First-principles data

TeAsI (C2/m), Se substituting for As, 1 in 12 / HSE06+D3(BJ) (remark: doubtful) / calculated widest gap near the Fermi level: 0.329 eV
Nb₂Sn₃S₇Se₃ (Cm), atomically thin sheet, 1-layer slab / r2SCAN+D3(BJ) / cleavage energy: 0.31 J/m²
NbW₈, slab model of the (100) surface, approximately 10 Å thick, with Ta on the outermost W sites / r²SCAN / work function: 4.24 eV
InAlPAs (P1), neutral phosphorus monovacancy (next to 3 Al and 1 In), 32-atom supercell / HSE / calculated widest gap near the Fermi level: 0.622 eV / calculated gap between filled and empty levels: 0.478 eV / net spin moment of the cell: 1 μB / largest spin moment on one atom: 0.118 μB
TiW₂Mo₄Al (R3̄m), neutral titanium monovacancy, 32-atom supercell / HISS / density of states within about 0.4 eV of the Fermi level: 0.637 states/eV per atom
EuHg₃ (0001) surface (P6₃/mmc), 5.0-Å-thick slab / PET-OMat-S (machine-learned potential) (remark: not the ground state) / surface energy: 0.37 J/m²
CaCr₂Se₄ (P2/m) / GGA-PBEsol / largest spin moment on one atom: 2.937 μB
Sr₂HfSnO₆ (100) surface (I4/m), 5.7-Å-thick slab / PBE0@PBE / electron affinity: 1.74 eV
ZrSnSe₄ (P2₁/m) / PET-OMAD-S+D3(BJ) (machine-learned potential) / volume: 23.4 Å³ per atom
Fr₄IrO₄ (C2/m), neutral iridium monovacancy, 36-atom supercell / r²SCAN (remark: not the ground state; doubtful) / calculated widest gap near the Fermi level: 0.371 eV
Ga₅AlN₅As (Cm), neutral arsenic-on-gallium antisite defect (site 5 of 5), 36-atom cell, μi = μi(pure element) / GGA-PBEsol / defect formation energy: 2.53 eV
TiCo₃Al₂ (010) surface (Cmmm), 12.2-Å-thick slab / GGA-PBEsol / work function: 4.65 eV
Y₆As₅S (C2/m), gadolinium substitutional on yttrium (site 2 of 2), 1 in every 18 substituted / HSE / density of states within about 0.4 eV of the Fermi level: 0.142 states/eV per atom / spin polarisation near the Fermi level: 0.95 % / net spin moment of the cell: 7.063 μB / largest spin moment on one atom: 7.063 μB
SnSiGe₂C₄ (I2₁2₁2₁) / GW (G₀W₀@PBE) / calculated band gap: 1.99 eV
Mg₃TiCoRh₃ (I2₁2₁2₁) / MACE-MPA-0 (machine-learned potential) / energy of formation: -0.50 eV per atom
BeZnGe2As4 (I-4) / GGA-PBEsol / hole mass (harmonic mean over directions): 0.124 m_e / shear modulus (Hill average): 46.18 GPa / Young's modulus (Hill average): 114.1 GPa / elastic constant C11: 114.4 GPa / elastic constant C12: 50.70 GPa
In4AlN5 (Cm), (010) surface, 3.4 Å film / HSE / mean distance to the nearest neighbour: 1.928 Å / distance between the film's outermost nuclei: 2.850 Å / shortest distance between two atoms: 1.759 Å
ZnSnP₂ (zinc tin diphosphide) (Fdd2) / GGA-PBEsol / volume: 22.3 Å³ per atom
CaAgSb (Pnma), (010) surface, 9.1 Å film / GGA-PBEsol / electron affinity: 3.34 eV
NiC₂N₂S₂ (C2/m) / DD-r2SCANH / calculated widest gap near the Fermi level: 2.928 eV / calculated gap between filled and empty levels: 2.928 eV / largest spin moment on one atom: 1.574 μB [experiment: band gap 2.5 eV (powder, diffuse reflectance), ordered moment 1.75 μB (for Ni, at 1.5 K, by neutron diffraction, on a powder)]
Zr₃C (112̄0) surface (R3̄m), 6.5-Å-thick slab / GGA-PBEsol / density of states within about 0.2 eV of the Fermi level: 1.148 states/eV per atom
ScInAlN3 (P3m1), Hg substituting for In (site 1 of 2), 1 in 6 / LDA / calculated widest gap near the Fermi level: 0.684 eV / calculated gap between filled and empty levels: 0.000 eV
ZrGaAl₂ (P4/mmm), hafnium substitutional on zirconium, 1 in every 8 substituted / SevenNet-l3i5 (machine-learned potential) / substitution energy: 0.39 eV
Sr₂SeI₂ (C2/m) / HSE06+D3 / calculated band gap: 3.91 eV